Computed values

* LaFI2 in P63/mmc, hexagonal: DFT-LDA heat of formation -2.8 eV per atom
* boron nitride (BN) in F-43m, cubic: sX-LDA calculated direct band gap 10.60 eV; vs experimental value: BN (hexagonal (layered), P63/mmc): smallest direct gap 6.42 eV (film, 300 K, photocurrent excitation spectroscopy)